Simulation summary

We ran DFT (PBEsol) on Al2PAs (P3m1) ((0001) biaxial strain, ε = +1.2%) and found that its volume per atom is 22.0 Å^3/atom.

When rock-salt SrS (Fm-3m) is calculated with optB88-vdW, the volume per atom is 27.7 Å^3/atom. Experiment gives SrS (Fm-3m) a volume of 27.26 Å³/atom (diffraction).

We ran PET-MAD-S 1.6+D3(BJ) (machine-learned potential) on NaInSe2 (R-3m) (+2.4% biaxial strain in the (0001) plane) and found that its volume per atom is 24.2 Å^3/atom. As measured, unstrained NaInSe2 (R-3m) has a volume of 23.79 Å³/atom (diffraction).

We ran DFT (LDA) on elemental sodium (Im-3m) (starting from a body-centered cubic lattice) and found that its volume per atom is 33.4 Å^3/atom. Experiment gives it a volume of 37.98 Å³/atom (78 K, diffraction).

When GaBPSb (P3m1) ((0001) biaxial strain, ε = +1.5%) is calculated with DFT (r2SCAN), the volume per atom is 19.8 Å^3/atom.

When calcium subnitride (R-3m) is calculated with DFT (PBE), the volume per atom is 24.0 Å^3/atom. Measurements on it find a volume of 24.02 Å³/atom (298 K, diffraction).

When α-elemental tin (Fd-3m) is calculated with PET-OMAD-S (machine-learned potential), the volume per atom is 34.8 Å^3/atom. Experiment gives it a volume of 34.19 Å³/atom (diffraction).

When cadmium diarsenide (I4122) is calculated with r2SCAN+D4, the volume per atom is 25.0 Å^3/atom.

When C (Fd-3m) is calculated with AIREBO (force field), the volume per atom is 5.6 Å^3/atom. As measured, it has a volume of 5.67 Å³/atom (diffraction).

We ran vdW-DF-cx on PtCu3 (Pm-3m) and found that its volume per atom is 12.5 Å^3/atom.

When BaAlSiH (P3m1) is calculated with PET-OMAD-S (machine-learned potential), the volume per atom is 20.4 Å^3/atom.

When HfMoCN (P3m1) is calculated with PET-OMAD-S (machine-learned potential), the volume per atom is 11.0 Å^3/atom.

When Zn2SeTe (P-4m2) (+1% axial strain in the [001] direction) is calculated with PET-MAD-S 1.6 (machine-learned potential), the volume per atom is 25.6 Å^3/atom.

We ran DFT (LDA) on NaMgAs (P4/nmm) ((001) biaxial strain, ε = -1%) and found that its volume per atom is 21.5 Å^3/atom. Experimentally, unstrained NaMgAs (P4/nmm) has a volume of 23.26 Å³/atom (diffraction).

When Nb2CSn MAX phase is calculated with PET-OMat-S (machine-learned potential), the volume per atom is 16.1 Å^3/atom.

We ran DFT (PBE) on hexagonal niobium diboride and found that its volume per atom is 9.2 Å^3/atom.

When wurtzite MgSe (P63mc) (-2% biaxial strain in the (0001) plane) is calculated with DFT (PBEsol), the volume per atom is 25.6 Å^3/atom.

When zinc-blende cadmium(II) sulfide is calculated with r2SCAN+D4, the volume per atom is 25.2 Å^3/atom. Experimentally, it has a volume of 24.81 Å³/atom (diffraction).

When rock-salt rubidium bromide (at 1.5 GPa) is calculated with DFT (PBEsol), the volume per atom is 36.8 Å^3/atom. In the lab, RbBr (Fm-3m) at ambient pressure shows a volume of 40.65 Å³/atom (diffraction).

We ran DFT (PBE) on sphalerite zinc telluride and found that its volume per atom is 29.3 Å^3/atom. As measured, ZnTe (F-43m) has a volume of 28.08 Å³/atom (diffraction).

When Ba3PbF8 (Pm-3m) is calculated with DFT (PBEsol) (remark: doubtful), the volume per atom is 18.6 Å^3/atom.

We ran RPBE on IrPtSi2 (P4/mmm) and found that its volume per atom is 14.2 Å^3/atom.

We ran DFT (LDA) on Mo3Ag (Pm-3m) and found that its volume per atom is 15.1 Å^3/atom.

We ran DFT (PBE) on L12 scandium trialuminide and found that its volume per atom is 17.3 Å^3/atom.